Simulation summary

r²SCAN run on Ba₈Ru₄TaW₃O₂₄ (Pm-3m) finished: net spin moment = 0.03 μB per atom
r²SCAN+rVV10 run on Ca₅Pb₆Bi₄Te₁₈ (C2/m) finished: D_calc = 6.75 g/cc, E_hull (compound itself excluded from the hull) = 66 meV/atom, cohesive energy per atom = 3.35 eV per atom, density of states at the Fermi level = 0.43 per eV per atom
r²SCAN run on Mg3(AsO4)2 (P21/c) finished: ΔEf = -2.23 eV per atom [experiment: Mg3(AsO4)2 (phase not stated): formation enthalpy -712.6 kcal/mol (single crystal)]
r²SCAN run on Ni8O7 (P-3m1), (01-15) surface, slab: large finished: r²SCAN ΔE_ads(H) = -0.42 eV, r²SCAN ΔE_ads(S) = -1.37 eV, r²SCAN adsorption energy difference ΔE_H* − ΔE_S* = 0.95 eV
r²SCAN run on chromium monoboride (Pnma) finished: atomic volume = 8.4 Å^3/atom [experiment: CrB (Cmcm): volume 8.50 Å³/atom (diffraction)]
r²SCAN+rVV10 run on Cs₂Co₃Ga₁₃(001) (Pmma), no spin finished: E_surf = 0.38 J m⁻²
r²SCAN run on CaNb₂Ga₄(112) (I4/mmm) finished: E_surf = 1.40 J m⁻²
r²SCAN+rVV10 run on Fe2(SO4)3 (R-3) finished: incompressibility = 54 GPa
the study of a defect (r²SCAN, against HSE06's band edges) run on Zr₃GeO₈ (P-43m), missing oxygen atom finished: ΔHf of the defect at EF = E_VBM + Eg/2 in its most favorable growth limit = 1.63 eV
r²SCAN+U ΔSCF, scaled to measurement run on SrAlSiN₃ (Cc) finished: est. first 4f-to-5d transition energy of Ce(III) in absorption = 2.86 eV
r²SCAN+rVV10 run on RbScTe₂ (I4/mcm) finished: shear modulus G = 10 GPa, tensile modulus = 25 GPa
r²SCAN run on PdPtSi2 (Pmn21) finished: shear modulus G = 76 GPa, tensile modulus = 199 GPa
r²SCAN+rVV10 run on Pr2Br5 (P21/m) finished: shear modulus G = 17 GPa, tensile modulus = 42 GPa
r²SCAN run on CuAlSi₂N₄(010) (Pc) finished: E_surf = 2.14 J m⁻²
r²SCAN run on VW₁₂Pb (P4/nmm) finished: ΔEf = 0.01 eV per atom
r²SCAN+U run on Cs2CoF6 (Fm-3m) finished: ΔEf = -2.52 eV per atom
r²SCANh run on SrSiP2 (P212121) finished: computed min. direct gap = 2.62 eV, computed energy gap including spin-orbit interaction = 2.43 eV, D_calc = 3.20 g/cc, E_hull (compound itself excluded from the hull) = 12 meV/atom
HSE06 run on BeGaAlO₄ (R-3) finished: computed min. direct gap = 5.74 eV, computed energy gap including spin-orbit interaction = 5.74 eV
HSE06 run on KLiRa₇Ni₇C₁₆ (Pm) finished: computed band gap = 0.79 eV
r²SCAN run on FeCoSi₂ (Fm-3m) finished: D_calc = 6.86 g/cc, E_hull (compound itself excluded from the hull) = 105 meV/atom, cohesive energy per atom = 4.97 eV per atom, density of states at the Fermi level = 0.33 per eV per atom
r²SCAN+rVV10 run on chalcopyrite silver gallium telluride(102) finished: E_surf = 0.43 J m⁻²
r²SCAN run on La₃Ga₃Ir₂O₁₂ (Ia-3d) finished: D_calc = 7.66 g/cc, E_hull (compound itself excluded from the hull) = 72 meV/atom, cohesive energy per atom = 5.80 eV per atom
r²SCAN run on ZrCuSn(0001) (P6₃/mmc) finished: E_surf = 1.52 J m⁻²
r²SCAN run on GeB₃₁CN₃₁ (R3m) finished: computed band gap = 4.47 eV